Computed values

Within r2SCAN, hexagonal perovskite Ba5Nb4O15 is found to have a density of 6.239 g/cm³, a mean distance to the nearest neighbour of 2.097 Å, a lattice constant a of 5.811 Å, a lattice constant c of 11.82 Å and a mean distance from Nb to its 3 nearest neighbours of 1.892 Å. As measured, it has a = 5.79, c = 11.794 Å (powder XRD).